Task: estimate the HSE06 result for LiZn2InS4 (I-42m).
Answer: computed band gap 3.2 eV

Q: What does PBEsol give for BaSb4Te3 (P4/mmm) (wavelength: 633, thickness: 10)?
A: The lowest of the three principal plasma energies is 7.13 eV, the plasma frequency anisotropy ωp,mid/ωp,max along the principal axes is 1, the transparency bandwidth above the lowest plasmon energy is 0.00 eV, the reflectance at 633 nm is 90 %, the quasi-static Q_LSPR (−ε1/ε2) at 633 nm is 3.27 and the lightness L* is 95.

Task: estimate the perturbation theory for the dielectric response (r2SCAN) result for vacancy-ordered double perovskite Rb2HfBr6.
Answer: high-frequency dielectric constant ε∞ used in the polaron model 3.31

Q: What does r²SCAN give for Na2PtH6 (Fm-3m)?
A: The DOS effective mass of electrons mde is 0.89 mₑ, the effective electron mass mn* in the direction of lowest mass is 0.43 mₑ, the m*e along the heaviest axis is 0.43 mₑ, the interband spacing to the next-higher band at the electron band edge is 3.81 eV, the DOS effective mass md* for holes is 9.05 mₑ and the effective hole mass mh* along the direction of smallest mass is 1.17 mₑ.

Q: What does G0W0 from r2SCAN (with r2SCAN's spin-orbit coupling added) give for tellurium(IV) oxide (TeO2) (Pnma)?
A: The computed minimum direct band gap (G0W0+SOC) is 4.47 eV and the computed minimum direct gap minus fundamental gap from G0W0 with spin-orbit coupling is 0.06 eV.

Task: estimate the HSE06 result for Rb2Hf2O5 (C2/m).
Answer: computed Eg (direct) 5.15 eV

Task: estimate the r²SCAN result for RbHgF3 (P21/m).
Answer: average volume per atom 24 Å³ per atom
When RbHgF3 (Pm-3m) is measured, the volume is 17.86 Å³/atom (diffraction).

Q: What does r²SCAN give for RaPbHf2S6 (R3)?
A: The ε∞ is 8.60.